- KYTi2O6 (space group P4/mmm), external pressure of 1.5 GPa: DFT (PBE) (remark: doubtful) hole effective mass m_h* harmonically averaged over directions 1.181 mₑ
- Sr6Ru2MnO12 (space group C2/m): PBE+U total magnetic moment per atom 0.43 μB/atom
- Ni: PET-OMat-S (machine-learned potential) bulk modulus B_0 207 GPa; vs experimental value: bulk modulus 177 GPa (polycrystal, 293 K, soft)
- Ta3SbS10 (space group Pm): HSE06@PBE (remark: doubtful: the step to a band edge, which was taken from another method's bands, may not hold here) calculated E_g 0.89 eV
- WV2S6, 2D slab: MACE-MPA-0 (machine-learned potential) ΔH_f -0.87 eV/atom
- tetragonal BaO2 (space group I4/mmm), +5.4% shear deformation between [001] and [100]: PBEsol+D3(BJ) hole effective mass m_h* harmonically averaged over directions 3.052 mₑ
- Sc4AsN3 (space group Cm): LAK average electron effective mass 0.92 mₑ
- α-NaS (space group P-62m), +2% [11-20] uniaxial strain: DFT (PBEsol) average electron effective mass 0.35 mₑ
- Li2PbNAs (space group P4/mmm): rSCAN density of states within about 0.2 eV of the Fermi energy 0.511 states/eV per atom
- HgCd3Zn3Se7 (space group R3m): PET-OMAD-S (machine-learned potential) ΔH_f -0.53 eV/atom
- BaAl2SnO6 (space group P4/mmm): DFT (PBEsol) density of states within about 0.2 eV of the Fermi energy 0.240 states/eV per atom
- GaBiO4 (space group P3121): DFT-LDA (remark: doubtful: it includes the strain energy of another functional's geometry) ΔH_f -1.07 eV/atom
- Hf2TiMoSi4 (space group Pm): r2SCAN meta-GGA unit cell dimension a 5.075 angstrom, b 3.716 angstrom, c-axis lattice parameter 6.640 angstrom, D_calc 8.133 g/cm^3, mean nearest-neighbour (NN) spacing 2.510 angstrom, conventional unit cell angle β 90.58 deg
- YLuTa2O8 (space group P2): MACE-MPA-0+D3(BJ) (machine-learned potential) lowest zone-centre optic mode frequency (negative when imaginary) 94.23 cm-1
- VSeTe, 2D slab, uniaxial strain of +1% parallel to the shortest primitive vector: DFT (PBEsol) (remark: doubtful: the gap is so narrow that the bands may be inverted) hole effective mass m_h* harmonically averaged over directions 0.923 mₑ
- W2Mo2SeS7 (space group Cm): r2SCAN+rVV10 calculated E_g 0.87 eV
- MgPbO2 (space group P4mm): rev-vdW-DF2 (remark: without LO-TO splitting) highest-frequency Γ mode without LO–TO splitting 554 cm-1
- Ge2SbAsS5 (space group P3m1): HSE06@PBE calculated E_g 0.76 eV
- Sr2HfPbO6 (space group Fm-3m): MACE-MPA-0 (machine-learned potential) average volume per atom 14.9 A^3/atom
- WC-type VN: DFT (PBEsol) average volume per atom 8.4 A^3/atom; vs experimental value: VN (Fm-3m): volume 8.79 Å³/atom (diffraction)
- Ni6TlAlN2 (space group P4/mmm): DFT (PBE) average volume per atom 11.4 A^3/atom
- hcp Au: PET-OMat-S (machine-learned potential) average volume per atom 18.0 A^3/atom; vs experimental value: volume 17.77 Å³/atom (diffraction)
- MoWN2 (space group P3m1), +1% biaxial strain in the (10-10) plane: DFT (PBE) density of states within about 0.4 eV of the Fermi energy 0.477 states/eV per atom, strain energy per atom 4.717 meV per atom, direction-averaged in-plane stress σ_ip (positive for tension) 7.377 GPa
- Ba2ZnBi2 (space group Ibam), -1.5% biaxial strain in the (010) plane: DFT (PBE) (remark: doubtful: the gap is so narrow that the bands may be crossed or inverted) calculated E_g 0.14 eV
- NbSi4C3Ge2 (space group P3m1), external pressure of 9 GPa: GFN1-xTB (tight binding) average volume per atom 13.1 A^3/atom
- WMoS2Se2 (space group P-6m2), -1.5% (0001) biaxial strain: rev-vdW-DF2 strain energy per atom 6.989 meV per atom, direction-averaged in-plane stress σ_ip (positive for tension) -3.927 GPa
- TiIrCo2 (space group P4/mmm): DFT (PBEsol) stiffness matrix element C13 197.4 GPa, stiffness matrix element C33 398.1 GPa, stiffness matrix element C44 193.5 GPa, Voigt-Reuss-Hill Poisson ratio ν_VRH 0.275, polycrystalline longitudinal sound velocity 6.112 km/s, polycrystalline transverse sound velocity 3.403 km/s
- edgarbaileyite (Hg6Si2O7), +1.6% [100] uniaxial strain: PET-MAD-S 1.6+D3(BJ) (machine-learned potential) strain energy per atom 1.702 meV per atom, tension-positive uniaxial stress 2.375 GPa
- PdS2 (space group Pa-3), with the lattice vectors of PdSe2: r2SCAN+rVV10 density of states within about 0.4 eV of the Fermi energy 0.604 states/eV per atom
- Si6C5 (space group C2/m): MACE-MPA-0 (machine-learned potential) ΔH_f 0.61 eV/atom
- CaPrCrO4 (space group Cmc21): PBE+U average volume per atom 13.1 A^3/atom
- BaBiS2F (space group P4/nmm): DFT-LDA hole effective mass m_h* harmonically averaged over directions 0.863 mₑ